[r²SCAN+D3(BJ)] PbCu2 in I4/mmm: calculated band gap = 0.00 eV
[HSE06 hybrid DFT] tetragonal Ba2LiScO4 in P4/mmm, tetragonal, +0.5% biaxial strain in the (001) plane: calculated band gap = 3.10 eV
[PBE0@PBE] orthorhombic Zr3N2O3 in Cmcm, orthorhombic, +0.5% uniaxial strain along [001]: calculated band gap = 5.05 eV
[DFT (PBE)] monoclinic Ru3Co2Al5 in P2/m, monoclinic, +0.5% uniaxial strain along [100]: calculated band gap = 0.00 eV
[r²SCAN+rVV10] tetragonal lithium metatantalate in P4/mbm, tetragonal: calculated band gap = 2.88 eV [lab value: LiTaO3 (R3c): band gap 4.7 eV]
[DFT (PBE)] trigonal In2Ga2As3P in P3m1, trigonal: calculated band gap = 0.00 eV
[DFT (PBEsol)] orthorhombic Fe3Ni3Si2 in Pmmm, orthorhombic, -1% biaxial strain in the (100) plane: calculated band gap = 0.00 eV
[vdW-DF-cx] trigonal WReS4 in P-3m1, trigonal: calculated band gap = 0.00 eV
[HSE06@PBE] In6P5As in Cm, -2% uniaxial strain along [001]: calculated band gap = 1.14 eV
[HSE06+D3(BJ)] hexagonal gallium monophosphide in P-6m2, hexagonal: calculated band gap = 0.00 eV [lab value: GaP (F-43m): band gap 2.26 eV (approximate)]
[GW (G0W0@PBE)] ReO3-type tungstia, -1.5% uniaxial strain along [110]: calculated band gap = 1.08 eV [lab value: unstrained WO3 (P21/c): band gap 2.7 eV]
[LAK] Cs2Pb2Br3I3 in Cmmm, +1.5% biaxial strain in the (010) plane: calculated band gap = 2.07 eV [lab value: Cs2Pb2Br3I3 (alloy, Pnma): band gap 2.17 eV (film, 295 K, optical absorption)]
[HSE06@PBE] monoclinic SnGeSiTe6 in Cc, monoclinic: calculated band gap = 0.81 eV
[DFT (PBE)] hexagonal Ni4GeSi in P-6m2, hexagonal, at 7.5 GPa: calculated band gap = 0.00 eV
[HSE06 hybrid DFT] tetragonal ZnIn2SiO6 in I4/m, tetragonal: calculated band gap = 2.31 eV
[HSE06@PBE] trigonal Zn4S3Se in P3m1, trigonal, +2% uniaxial strain along [0001], other dimensions held: calculated band gap = 2.74 eV